At the GGA-PBE level, BaNi2GeSi [I4mm] shows a mean density of states in a window of roughly ±0.2 eV centred on E_F of 0.584 states/eV per atom. When Fe3Si (DO3 ordered, Fm-3m) is measured, the ordered moment is 1.35 μB (for Fe, polarized neutron diffraction). According to GGA-PBEsol, Fe3Si [P63/mmc] has a mean density of states in a window of roughly ±0.2 eV centred on E_F of 1.152 states/eV per atom, a spin polarization near E_F of 0.08 % and a largest single-site spin moment (m_max) of 1.555 μ_B. At the GGA-PBEsol level, an isolated sheet of Fe2AsI (uniaxial ΔL/L_0 = +1% along the in-plane direction orthogonal to a shortest lattice vector) shows a mean density of states in a window of roughly ±0.2 eV centred on E_F of 0.612 states/eV per atom, a spin polarization near E_F of -10.51 % and a largest single-site spin moment (m_max) of 2.544 μ_B. At the PBE+U level, CoZnOSe [P3m1] (cell parameters taken from CoZnOS) shows a mean density of states in a window of roughly ±0.2 eV centred on E_F of 0.198 states/eV per atom, a ⟨v_F⟩ of 2.127 10⁵ m/s, a spin polarization near E_F of -52.35 % and a largest single-site spin moment (m_max) of 2.539 μ_B. According to SCAN, Li6CS [P-6m2] has a mean density of states in a window of roughly ±0.2 eV centred on E_F of 0.090 states/eV per atom. According to MS2, CoPt2NiSi4 [Pm] has a mean density of states in a window of roughly ±0.2 eV centred on E_F of 0.288 states/eV per atom. At the AM05 level, BiRuTi2O6 [R3] shows a mean density of states in a window of roughly ±0.2 eV centred on E_F of 0.335 states/eV per atom. According to r²SCAN, α-ThSi2-type LaSi2 [I41/amd] (+2.25% [110]/[001] shear strain) has a mean density of states in a window of roughly ±0.2 eV centred on E_F of 0.429 states/eV per atom, a strain energy E_s of 1.710 meV/atom and a shearing stress (τ) of 1.036 GPa. According to PBE+U+SOC, CaLaTi2O6 [Fm-3m] (P = 3 GPa) has a mean density of states in a window of roughly ±0.2 eV centred on E_F of 0.293 states/eV per atom. At the GGA-PBE level, PtCdS2 [P4/mmm] shows a mean density of states in a window of roughly ±0.2 eV centred on E_F of 0.320 states/eV per atom, a ⟨v_F⟩ of 8.690 10⁵ m/s, a polycrystalline shear modulus in the Voigt-Reuss-Hill approximation of 37.04 GPa, a modulus of elasticity (Hill average) of 99.02 GPa, an elastic stiffness c11 of 157.6 GPa and an elastic stiffness c12 of 106.6 GPa. According to GGA-PBEsol, Ti2NbCN2 [P3m1] has a mean density of states in a window of roughly ±0.2 eV centred on E_F of 0.378 states/eV per atom. According to GGA-PBE, TaSn2S3Se3 [P3m1] (P = 0.5 GPa) has a mean density of states in a window of roughly ±0.2 eV centred on E_F of 0.249 states/eV per atom.